With HSE06 hybrid DFT, we obtain for Cd2Zn5S5Te2 (space group R3m) a theoretical maximum bandgap in the neighbourhood of the Fermi energy of 1.017 eV and a theoretical energy of the lowest unoccupied state relative to the highest occupied state of 1.017 eV. Calculations on triclinic Ni₂Ca₂OF₁₁ (space group P1) (middle pair) with DFT-LDA (remark: doubtful) yield a theoretical maximum bandgap in the neighbourhood of the Fermi energy of 0.404 eV. Calculations on RbB2NbO6 (space group Pmn21) with DD-RSH-CAM yield a theoretical maximum bandgap in the neighbourhood of the Fermi energy of 6.637 eV and a theoretical energy of the lowest unoccupied state relative to the highest occupied state of 6.637 eV. Calculations on P substituting for O (site 2 of 2) in fergusonite LaNbO4 (space group C2/c) (1 in 16) with HSE06 hybrid DFT (remark: doubtful) yield a theoretical maximum bandgap in the neighbourhood of the Fermi energy of 1.578 eV. Experiment gives undoped LaNbO4 (monoclinic fergusonite, C2/c) a band gap of 4.35 eV (powder, UV-vis diffuse reflectance).